Simulation summary

PET-OMAD-S (machine-learned potential) gives GaAlBN3 in P3m1, no. 156 an elastic stiffness c44 of 104.3 GPa, a Poisson's ratio ν_H in the Hill approximation of 0.308, a Vickers hardness H_V from an empirical formula of 14.76 GPa, a speed of sound (longitudinal, polycrystalline) of 8.871 km/s, a transverse sound velocity v_t of the polycrystalline aggregate of 4.676 km/s and a Debye temperature from elastic constants of 741.3 K. DFT-PBEsol predicts that HfWO4 in Pc, no. 7 has a lattice parameter a of 5.004 Å, a lattice parameter b of 5.011 Å, a cell parameter along the c axis of 5.284 Å, a mass density of 10.94 g cm⁻³, a mean nearest-neighbour distance of 2.039 Å and a conventional unit cell angle β of 102.5 degrees. DFT-PBEsol gives Ge2OF5 in C2/m, no. 12 a computed band gap of 3.30 eV. DFT (LDA) predicts that a sheet of MoSe2 has an electron affinity (EA) of 3.95 eV. LAK predicts that Mn2ZrTiO6 in R3, no. 146 (remark: doubtful: it includes the strain energy of another functional's geometry) has a formation enthalpy of -2.93 eV per atom. DFT-PBE predicts that Pd2Cu2InGa in P-6m2, no. 187 has a mean atomic volume of 15.1 Å³/atom. MACE-MPA-0 (machine-learned potential) gives La2ScTiO6 in Fm-3m, no. 225 (remark: without LO-TO splitting) an ω_max(Γ) of 745 cm^-1. PET-OMAD-S+D3(BJ) (machine-learned potential) gives Al2AsSb in P3m1, no. 156 (-1% strain applied along the [1-100] axis) a lowest optical phonon frequency at Γ (imaginary shown as negative) of 38.02 cm^-1. HSE06@PBE predicts that Si9Ge3N16 in P1, no. 1 has a computed band gap of 5.26 eV. Experimentally, GeTe (R3m) has a formation enthalpy of -49.6 kJ/mol (at 298 K). PET-OMat-S (machine-learned potential) predicts that GeTe in P63/mmc has a formation enthalpy of -0.04 eV per atom. DFT-r2SCAN gives HfCr2Ta3N6 in Pmm2, no. 25 an average DOS within approximately ±0.4 eV of the Fermi level of 0.355 states/eV per atom, a degree of spin polarisation around E_F of 11.51 % and a maximum local spin moment of 2.696 μB. DFT-PBEsol predicts that Si7C in P-43m, no. 215 (constrained to the Ge7C lattice) has a mean nearest-neighbour distance of 2.228 Å and an average distance from the Si site to its first coordination shell of 2.346 Å. mBJ predicts that ScGa4Al3N8 in Pm (-3% uniaxial strain along [100]) has a computed band gap of 3.68 eV. DFT-HSE06 predicts that GaAl4P5 in R3m, no. 160 has a computed E_g (direct) of 3.082 eV. PET-OMAD-S (machine-learned potential) predicts that Mg3Cu3As4 in P-43m has a lowest optical phonon frequency at Γ (imaginary shown as negative) of 27.15 cm^-1. DFT (LDA) predicts that La2NiSiO6 in P4/mmm, no. 123 (remark: doubtful: it includes the strain energy of another functional's geometry) has a formation enthalpy of -2.96 eV per atom. DFT-PBEsol predicts that MnFePd3Pt3 in Amm2, no. 38 (constrained to the MnFePd3Ni3 lattice) has a magnetization M of 1.05 μ_B/atom. PW91 gives Ba2LaRuO6 in R-3, no. 148 (remark: not the ground state) a formation enthalpy of -2.46 eV per atom. PBE+U gives Eu2IrIn8 in P4/mmm a mean atomic volume of 25.7 Å³/atom. SevenNet-l3i5 (machine-learned potential) gives Ru2Cu in P4/mmm, no. 123 a mean atomic volume of 16.3 Å³/atom. revPBE+D3(BJ) predicts that AuCuSn2 in P-3m1 (+3% biaxial strain in the (10-10) plane) has a mean atomic volume of 20.9 Å³/atom. PET-MAD-S 1.6+D3(BJ) (machine-learned potential) gives In4TeSeS2 in P3m1 a lowest optical phonon frequency at Γ (imaginary shown as negative) of 19.07 cm^-1. SCAN gives SnSi2Ge3 in P3m1, no. 156 (ε = +2.4% along [1-100], all other strain components zero) a computed band gap of 0.00 eV. DFT-PBEsol predicts that InGa2AlSb4 in Pmm2, no. 25 (ε = -1.5% along [100], all other strain components zero) has an energy relative to the unstrained structure of 1.965 meV/atom and a σ_uniaxial (tensile > 0) of -1.419 GPa. PBE+D3(BJ) predicts that Sb4As3I3 in C2/m (+1% biaxial strain in the (001) plane) has a mean atomic volume of 29.9 Å³/atom. DFT-PBE gives Cu2BiSbS4 in P2_1/m, no. 11 (-2.4% strain applied along the [010] axis) a computed band gap of 0.48 eV. DFT-PBE predicts that SnPb4SSe4 in I4mm, no. 107 (+0.5% strain applied along the [100] axis) (remark: doubtful: the gap is so narrow that the bands may be crossed or inverted) has a computed E_g (direct) of 0.060 eV. revTPSS gives ZrBeSi in P63/mmc (+1.5% biaxial strain in the (10-10) plane, other dimensions held) a computed band gap of 0.00 eV. When unstrained SiO2 (P41212) is measured, the volume is 14.27 Å³/atom (diffraction). Tersoff (force field) predicts that α-cristobalite SiO2 in P41212 (+2% biaxial strain in the (100) plane) has a mean atomic volume of 15.8 Å³/atom. HSEsol predicts that MgLa2MoO6 in R-3 has a magnetization M of 0.20 μ_B/atom. GFN1-xTB (tight binding) predicts that Bi8Te9 in R-3m, no. 166 (+0.75% strain applied along the [11-20] axis) has an energy relative to the unstrained structure of 0.169 meV/atom and a σ_uniaxial (tensile > 0) of 0.235 GPa. EAM (force field) predicts that Fe2PtPdNi4 in Amm2, no. 38 (-0.5% strain applied along the [001] axis) has an energy relative to the unstrained structure of 0.075 meV/atom and a σ_uniaxial (tensile > 0) of -0.376 GPa.